| compound | symmetry | case | functional | result | experiment |
|---|---|---|---|---|---|
| TiW3 | #12 | +2% uniaxial strain along [010], other dimensions held | r2SCAN meta-GGA | electronic density of states near the Fermi level (within about 0.2 eV) 0.703 states/eV per atom; strain energy 6.854 meV/atom; uniaxial stress (+ tensile, − compressive) 7.042 GPa | - |
| ordered NbAs0.25P0.75 | #5 | +0.8% biaxial strain in the (001) plane | BLYP | electronic density of states near the Fermi level (within about 0.2 eV) 0.204 states/eV per atom; strain energy 2.383 meV/atom; mean biaxial stress (tension positive) 2.666 GPa | - |
| GeAs2S2Te2 | #119 | - | DFT (PBE) | electronic density of states near the Fermi level (within about 0.2 eV) 0.325 states/eV per atom | - |
| Ag3AuCu2Sn2 | Pm | +3% biaxial strain in the (010) plane, other dimensions held | PW91 | electronic density of states near the Fermi level (within about 0.2 eV) 0.287 states/eV per atom; mean biaxial stress (tension positive) 4.714 GPa | - |
| ZrTe2 (zirconium ditelluride) | #164 | - | TPSS | electronic density of states near the Fermi level (within about 0.2 eV) 0.327 states/eV per atom; ⟨vF⟩ 5.454 10⁵ m/s | - |
| CaSi2 (calcium disilicide) | #141 | on the lattice of EuSi2 | LAK | electronic density of states near the Fermi level (within about 0.2 eV) 0.238 states/eV per atom | - |
| AuGa | #62 | - | DFT (PBEsol) | electronic density of states near the Fermi level (within about 0.2 eV) 0.227 states/eV per atom; temperature of fusion (T_fus) 644.6 K | melting point = 734 K |
| InVP2Br2 | #187 | -3% uniaxial strain along [1-100], other dimensions held | DFT-LDA | electronic density of states near the Fermi level (within about 0.2 eV) 0.531 states/eV per atom; strain energy 5.524 meV/atom; uniaxial stress (+ tensile, − compressive) -2.776 GPa | - |
| NiAs-type scandium monotelluride | - | +3% biaxial strain in the (0001) plane | AM05 | electronic density of states near the Fermi level (within about 0.2 eV) 0.767 states/eV per atom; strain energy 7.791 meV/atom; mean biaxial stress (tension positive) 1.568 GPa | - |
| SnNbS2Se2 | #156 | - | DFT-LDA | electronic density of states near the Fermi level (within about 0.2 eV) 0.416 states/eV per atom | - |
| Hf2ZrCN | R3m | - | TPSS | electronic density of states near the Fermi level (within about 0.2 eV) 0.722 states/eV per atom | - |
| AgCuAl | #12 | - | r²SCAN+rVV10 | electronic density of states near the Fermi level (within about 0.2 eV) 0.228 states/eV per atom | - |